First-principles data

Within DFT-PBEsol, ordered Mg0.75Zn0.25Se0.5Te0.5 (R3m) is found to have an average volume per atom of 28.3 Å^3/atom. Within SG4, PbSn5S6 (C2/m) is found to have an average volume per atom of 23.7 Å^3/atom. Within DFT-HSE06, ScCoNiB2 (I-4m2) is found to have an average volume per atom of 10.0 Å^3/atom. Within DFT (LDA), F (Cmce) (3 GPa) is found to have an average volume per atom of 10.0 Å^3/atom. Sc2InAl3N6 (Pm) was studied in DFT-PBEsol, where its average volume per atom equals 10.0 Å^3/atom. Within r2SCAN+D3(BJ), ScTiAl6 (P-6m2) is found to have an average volume per atom of 16.0 Å^3/atom. KAuC2 (P4_2/mmc) was studied in optB88-vdW, where its average volume per atom equals 24.6 Å^3/atom. Within DFT-r2SCAN, Hg2Al (Cmmm) is found to have an average volume per atom of 22.4 Å^3/atom. Within optB88-vdW, TaWV2Ge2 (P4mm) is found to have an average volume per atom of 15.2 Å^3/atom. Experimentally, FeSi2 (P4/mmm) has a volume of 12.47 Å³/atom (diffraction). FeSi2 (I4/mcm) was studied in PET-OMat-S (machine-learned potential) (remark: not the ground state), where its average volume per atom equals 12.4 Å^3/atom. Within DFT-r2SCAN, Rh2CuAl3 (P3m1) is found to have an average volume per atom of 14.0 Å^3/atom. ordered In0.75Ga0.25P0.75As0.25 (Pm) (under biaxial strain of -2.25% in the (001) plane) was studied in DFT-r2SCAN, where its average volume per atom equals 24.2 Å^3/atom.